DFT results

Formula & Space group & System & Functional & Volume [Å³ per atom] & experimental value \\
\hline
LaBaNS & Pca2$_{1}$, #29 & - & r²SCAN & 28.3 & - \\
Mo$_{5}$Ti$_{2}$ & I4/mmm, #139 & - & HSE06 & 15.5 & - \\
CaIrO3-type magnesium metagermanate & - & - & HSE06 & 9.1 & MgGeO3 (C2/c): volume = 10.88 Å³/atom (293 K, diffraction) \\
chalcopyrite cadmium germanium arsenide & - & - & GGA-PBEsol & 25.0 & - \\
Ca2SnO4 & Pbam & - & r²SCAN & 13.1 & volume = 13.02 Å³/atom (diffraction) \\
Ti3V3C4 & P3m1 & - & HSE06 & 11.2 & - \\
ZnPb$_{3}$Te$_{4}$ & P-43m, #215 & - & r²SCAN & 42.5 & - \\
Ni$_{2}$CoIr$_{3}$La$_{18}$ & P-1, #2 & at 6 GPa & r²SCAN & 27.5 & - \\
4H-tin(IV) sulfide & - & - & rev-vdW-DF2 & 23.1 & - \\
Al$_{4}$Ag$_{5}$ & I4/mmm, #139 & - & EAM (force field) & 16.7 & - \\
Tl$_{2}$GeSe$_{3}$ & P-1, #2 & +0.75% biaxial strain in the (001) plane & GGA-PBEsol & 28.5 & - \\
Cd$_{2}$Sn$_{3}$S$_{5}$ & R3m, #160 & - & r2SCAN+rVV10 & 25.4 & - \\